Compound	Symmetry	Case	Functional	Remark	Result	experiment
Cd2V2O7	C2/m	-1.2% biaxial strain in the (001) plane	r2SCAN	-	cell parameter a 6.974 Å; lattice parameter b 8.954 Å; lattice constant c 5.068 Å; D$_{calc}$ 4.713 g/cm³; ⟨d$_{NN}$⟩ 1.807 Å; shortest bond length from O to its first coordination sphere 1.703 Å	Cd2V2O7 (C2/m): a = 7.088, b = 9.091, c = 4.963 Å (on the paper's own axes)
magnesium metagermanate	I4/mcm	at p = 5 GPa	LDA	-	electron band mass 0.32 m_e	-
Tl2ZnTiS4	C2/m	-	GLLB-SC	doubtful	electron band mass 0.85 m_e	-
ordered Hf$_{1.5}$Zr$_{0.5}$N	Amm2	at p = 20 GPa	PW91	-	density of electronic states g(E) within roughly 0.2 eV on either side of the Fermi level 0.436 states/eV per atom	-
niobium ditelluride	R3m	in the MoTe$_2$ lattice	LDA	-	density of electronic states g(E) within roughly 0.2 eV on either side of the Fermi level 1.052 states/eV per atom; avg. Fermi velocity v$_F$ 2.146 10⁵ m/s	-
CoPd$_2$Ni	Cm	-	SevenNet-l3i5 (machine-learned potential)	-	bulk modulus K 182 GPa	-
Li$_2$MgSb	P6$_3$/mmc	-	PW91	without LO-TO splitting	highest-frequency Γ mode without LO–TO splitting 380 cm^-1	-
Tl$_2$ZnHfS$_4$	C2/m	-	MACE-MPA-0 (machine-learned potential)	-	V/N 23.9 Å³/atom	-
GeSi13	R3m	-	Tersoff (force field)	-	bulk modulus K 96 GPa	-
W$_2$MnB$_2$	P4/mbm	-	MACE-MPA-0 (machine-learned potential)	-	V/N 10.5 Å³/atom	volume 10.58 Å³/atom (diffraction)
anti-NiAs-type niobium nitride	-	-	r2SCAN	-	C33 670.8 GPa; C44 210.6 GPa; Hill-averaged Poisson ratio 0.236; longitudinal acoustic velocity (polycrystalline average) 8.615 km/s; polycrystalline transverse sound velocity 5.061 km/s; elastic Debye temperature θ$_D$ 759.0 K	NbN (hexagonal epsilon-NbN, P63/mmc): Poisson's ratio 0.272 (ceramic, 300 K, ultrasonic interferometry), longitudinal speed of sound 8.77 km/s (ceramic, 300 K, ultrasonic interferometry), transverse speed of sound 4.91 km/s (ceramic, 300 K, ultrasonic interferometry), Debye temperature 738 K (ceramic, 300 K, from elastic constants, ultrasonic interferometry)
TiTa	Cmmm	-2.4% axial strain in the [100] direction	PBEsol	-	density of states at the Fermi energy 1.648 states/eV per atom; avg. Fermi velocity v$_F$ 3.804 10⁵ m/s; elastic strain energy 2.429 meV per atom; uniaxial normal stress (compression negative) -2.097 GPa	-